Calculated properties

SnCs₂Se₃ [C2/m]; r²SCAN and r²SCAN+rVV10; static dielectric constant 7.4
TiZr₂Pb₃O₉ [Cm]; r2SCAN; static dielectric constant 57.0
ZnCdSeS [R3m]; r2SCAN; static dielectric constant 9.9
AlLaSrO₄ [I4mm]; r2SCAN; static dielectric constant 19.7; vs measured: AlLaSrO4 (I4/mmm): static permittivity 17
Mg₄Se₃S [R3m]; r²SCAN and r²SCAN+rVV10; static dielectric constant 6.5
Ba3Al2As4 [Pnma]; r²SCAN and r²SCAN+rVV10; static dielectric constant 17.8
Nb₃TiO₆ [R3̄]; r²SCAN+U; static dielectric constant 21.0
AgYS₂ [P4̄2₁m]; r2SCAN; static dielectric constant 16.7
antifluorite Na₂Se; r²SCAN and r²SCAN+rVV10; static dielectric constant 6.3
B3 BeSe; r2SCAN; static dielectric constant 7.5
SnNiF₆ [R3̄]; PBEsol+U; static dielectric constant 5.2
CrLiRbO₄ [P31c]; r2SCAN; static dielectric constant 5.7
KNaSe [Pnma]; r²SCAN and r²SCAN+rVV10; static dielectric constant 7.5
MgGa4O7 [C2/c]; r2SCAN; static dielectric constant 13.5
ZnC₂S₂O₆F₆ [R3̄]; r²SCAN and r²SCAN+rVV10; static dielectric constant 3.9
K₃PS₄ [Pnma]; r²SCAN and r²SCAN+rVV10; static dielectric constant 7.2
Ru₂BaO₆ [Pbam]; r²SCAN and HSE06; static dielectric constant 43.5
HfTiO4 [P1]; r2SCAN; static dielectric constant 35.5; vs measured: HfTiO4 (alloy, Pbcn): static permittivity 33 (293 K, dielectric measurement at 1 kHz)
NiSn2F6 [C2/c]; r²SCAN+U and HSE06; static dielectric constant 11.6
HgMgSe₂ [Pmn2₁]; r²SCAN and r²SCAN+rVV10; static dielectric constant 12.6
SnTl₂As₂S₆ [P3̄]; r²SCAN and r²SCAN+rVV10; static dielectric constant 17.0
Fe₂Rb₈O₇ [P2₁/c]; r²SCAN+U and HSE06; static dielectric constant 8.5
Cs2NaC6N9 [P63/m]; r2SCAN; static dielectric constant 5.1
YbCsCl₃ [Pm3̄m]; r²SCAN and r²SCAN+rVV10; static dielectric constant 9.2